Computed values

* FePtSe4 [P21/c]: PET-OMat-S (machine-learned potential) volume per atom 18.2 A^3/atom
* Cr4Al11 [P-1], +3.6% uniaxial strain along [100]: MACE-MPA-0 (machine-learned potential) volume per atom 15.0 A^3/atom
* WTaSi<sub>2</sub>C<sub>4</sub> [P3m1, no. 156]: DFT-r2SCAN volume per atom 11.9 A^3/atom
* ordered Ga<sub>0.5</sub>Al<sub>0.5</sub>Se [P-6m2, no. 187], (0001) plane strained biaxially by -1%: HSE06+D3 volume per atom 24.9 A^3/atom
* Pd<sub>2</sub>SrAsP<sub>3</sub> [Imm2, no. 44]: PET-OMat-S (machine-learned potential) volume per atom 20.7 A^3/atom
* Sc<sub>2</sub>SbTe [R-3m, no. 166]: DFT-r2SCAN volume per atom 25.6 A^3/atom
* ordered Tl<sub>2</sub>Cd<sub>0.5</sub>Hg<sub>0.5</sub>SiS<sub>4</sub> [P-42m, no. 111]: DFT-PBEsol volume per atom 23.7 A^3/atom
* Ga<sub>2</sub>In [I4/mmm, no. 139], (001) plane strained biaxially by +3%: DFT-HSE06 (remark: doubtful: the k-mesh, or the interpolation on it, may be too coarse) volume per atom 22.1 A^3/atom
* ScRbS<sub>2</sub> [P6<sub>3</sub>/mmc, no. 194]: DFT-r2SCAN volume per atom 24.3 A^3/atom; vs experimental value: ScRbS2 (R-3m): volume 23.98 Å³/atom (293 K, diffraction)
* Co3Bi [I4/mmm]: DFT-r2SCAN volume per atom 14.3 A^3/atom
* Hf2S3 [C2/m]: DFT-r2SCAN (remark: doubtful: two programs disagree under PBEsol) volume per atom 19.6 A^3/atom
* LaCoAlGa [Cmc21]: DFT-r2SCAN volume per atom 18.9 A^3/atom
* 2H-indium arsenide, +2% [0001] uniaxial strain: DFT-PBEsol volume per atom 28.4 A^3/atom; vs experimental value: unstrained InAs (F-43m): volume 27.79 Å³/atom (diffraction)
* NiPt<sub>2</sub>La<sub>3</sub>Mg<sub>3</sub> [P-62m, no. 189]: PET-OMat-S (machine-learned potential) volume per atom 23.3 A^3/atom
* Mg3Pd4Ga2 [P-3m1], +2.4% biaxial strain in the (0001) plane: r2SCAN+SOC volume per atom 15.9 A^3/atom
* GaAg<sub>4</sub>Y [Cmmm, no. 65]: DFT-PBEsol volume per atom 19.0 A^3/atom